Within PBEsol, Sb2CrO2S3 (I4/mmm) (spins ferromagnetic) is found to have a magnetic moment of 0.34 μB/atom.
BeHg$_2$ZnTe$_4$ (P$\bar{4}$m2, no. 115) was studied in PBEsol, where its volume equals 29.4 Å³/atom.
Ni$_2$Mn (P$\bar{3}$m1, no. 164) was studied in TM (remark: not the ground state; doubtful), where its formation energy equals 0.05 eV/atom.
Within HSE06, Ta4RhSi (I422) is found to have a density of states within about 0.2 eV of the Fermi level of 0.674 states/eV per atom, a shear modulus (Hill average) of 92.31 GPa, a Young's modulus (Hill average) of 245.1 GPa, an elastic constant C11 of 336.0 GPa, an elastic constant C12 of 215.3 GPa and an elastic constant C13 of 162.6 GPa.
CaFe$_2$Si$_2$ (I4/mmm, no. 139) was studied in LDA, where its density of states within about 0.2 eV of the Fermi level equals 0.874 states/eV per atom and its largest spin moment on one atom equals 0.000 μB.
Within rVV10, C$_9$H$_8$BrNO$_2$ (P$\bar{1}$, no. 2) (external pressure of 4 GPa) is found to have a volume of 8.7 Å³/atom. Measurements on C9H8BrNO2 (P-1) at ambient pressure find a volume of 11.08 Å³/atom (296 K, diffraction).
Within r2SCAN, SrReTeO$_6$ (P312, no. 149) is found to have a magnetic moment of 0.11 μB/atom.
ordered ScSe$_{0.2}$S$_{0.8}$ (Immm, no. 71) (-1% [100] uniaxial strain) was studied in r2SCAN, where its lattice constant a equals 3.682 Å, its lattice constant b equals 5.270 Å, its lattice constant c equals 18.70 Å, its density equals 3.954 g/cm³, its mean distance to the nearest neighbour equals 2.594 Å and its shortest distance from S to its first shell of neighbours equals 2.563 Å.